First-principles data

* Be2Cd2STe3 (Pmm2): GGA-PBEsol lowest ω_opt(Γ) (< 0 if imaginary) 27.09 cm^-1
* Fe2Ni3Cu (P4/mmm): WC density of states N(E) averaged over approximately EF ± 0.2 eV 0.753 states/eV per atom, spin polarisation near the Fermi level -34.70 %, maximum site-projected spin moment 2.509 μ_B
* BiPO2F6 (P-1), lattice fixed to that of SbPO2F6: SevenNet-l3i5+D3(BJ) (machine-learned potential) (remark: without LO-TO splitting) highest phonon wavenumber at q = 0 (without LO–TO splitting) 1114 cm^-1
* Cu6AlGa (P-6m2): SCAN+rVV10 formation energy from the elements -0.19 eV/atom
* ZnTiF6 (Fm-3m): GGA-PBEsol volume 14.6 Å³ per atom
* Ta5MoN6 (P-6): GGA-PBEsol second-order elastic constant C44 179.7 GPa, ν_VRH 0.281, vL (polycrystal) 6.363 km/s, vt (polycrystal) 3.510 km/s, θD^el 521.8 K
* Sc3In2Al2N7 (R-3m), under biaxial strain of -2% in the (0001) plane: GGA-PBEsol (remark: without LO-TO splitting) highest phonon wavenumber at q = 0 (without LO–TO splitting) 718 cm^-1
* MgHgO2 (R-3m): GGA-PBEsol (remark: doubtful) me* 0.42 m₀
* BeHg3S4 (I-42m), biaxially strained by +1% in the (001) plane, cell otherwise fixed: GGA-PBEsol lowest ω_opt(Γ) (< 0 if imaginary) 31.87 cm^-1
* La2Lu3ZrGa4 (C222): HSE06 volume 25.9 Å³ per atom
* TiAlO3 (R-3), under biaxial strain of +0.5% in the (0001) plane: r²SCAN volume 9.6 Å³ per atom
* AuF2 (Cmce): r2SCAN+D3(BJ) maximum first-shell F–neighbour separation r_max 2.088 Å
* BaTeSe2 (P4mm), under biaxial strain of -2% in the (001) plane: PET-OMAD-S (machine-learned potential) strain energy 9.685 meV per atom, mean in-plane stress σ∥ (positive = tensile) -2.742 GPa
* MgHfF6 (R-3): r²SCAN volume 15.7 Å³ per atom
* WPt3 (Pm-3m): SCAN calculated bandgap energy 0.00 eV
* chalcopyrite CuGaSe2 (I-42d): GGA-PBEsol (remark: without LO-TO splitting) highest phonon wavenumber at q = 0 (without LO–TO splitting) 243 cm^-1; vs measured: highest zone-centre phonon 257 cm⁻¹ (polarised infrared reflectivity)
* SnGe12Si3 (P3m1), under biaxial strain of -1.5% in the (0001) plane: GGA-PBEsol (remark: without LO-TO splitting) highest phonon wavenumber at q = 0 (without LO–TO splitting) 392 cm^-1
* KRbAgRhF6 (F-43m): LDA extraordinary minus ordinary refractive index 0.000
* Fr2KIBr2 (C2/m): r²SCAN static εr 5.6
* C3BrN (P21/m), at p = 2 GPa: r2SCAN+rVV10+SOC volume 16.0 Å³ per atom
* Li2AcBSe3S (Cm): HSE06 volume 20.9 Å³ per atom
* Co7Cu (Fm-3m): EAM (force field) isotropic shear modulus μ (Hill approximation) 61.11 GPa, VRH-averaged elastic modulus E 163.9 GPa, second-order elastic constant C11 211.2 GPa, second-order elastic constant C12 152.3 GPa, second-order elastic constant C44 99.12 GPa, ν_VRH 0.341
* GeO2 (I41/amd): HSE06 calculated bandgap energy 4.44 eV; vs measured: GeO2 (rutile, P42/mnm): band gap 4.68 eV
* AlTe (R-3m), +0.75% biaxial strain in the (0001) plane: r2SCAN+D3(BJ) unit-cell parameter a 4.122 Å, mass density 4.053 g/cc, mean nearest-neighbour distance 2.611 Å, minimum first-shell distance around Al 2.539 Å, maximum first-shell Al–neighbour separation r_max 2.683 Å
* Si2CGe (P3m1), under biaxial strain of +1.6% in the (0001) plane: vdW-DF3-opt1 density of states N(E) averaged over approximately EF ± 0.2 eV 0.199 states/eV per atom, mean Fermi velocity ⟨vF⟩ 4.358 10⁵ m/s, strain energy 5.060 meV per atom, mean in-plane stress σ∥ (positive = tensile) 3.409 GPa
* ScPdCuGe2 (I-4m2), under biaxial strain of -3.6% in the (001) plane: optB86b-vdW density of states N(E) averaged over approximately EF ± 0.2 eV 0.404 states/eV per atom, strain energy 20.47 meV per atom, mean in-plane stress σ∥ (positive = tensile) -5.615 GPa
* Ba2V3O9 (P21), [001] axis strained uniaxially by +1.5%: r2SCAN+D3(BJ)-ATM magnetization M 0.07 μ_B/atom
* SrCaSe6 (P-4): r²SCAN volume 25.2 Å³ per atom
* Tl3BiTe4 (I4/mmm): HSE06 (remark: without LO-TO splitting) highest phonon wavenumber at q = 0 (without LO–TO splitting) 100 cm^-1
* Rb2HgTe (Fm-3m): GGA-PBEsol calculated min. direct gap 1.947 eV
* La6InAgZn4 (I4/mmm): r²SCAN density of states N(E) averaged over approximately EF ± 0.4 eV 0.918 states/eV per atom
* V2B3 (Cmcm), under biaxial strain of -2% in the (001) plane: r²SCAN volume 8.0 Å³ per atom; vs measured: unstrained V2B3 (Cmcm): volume 8.41 Å³/atom (diffraction)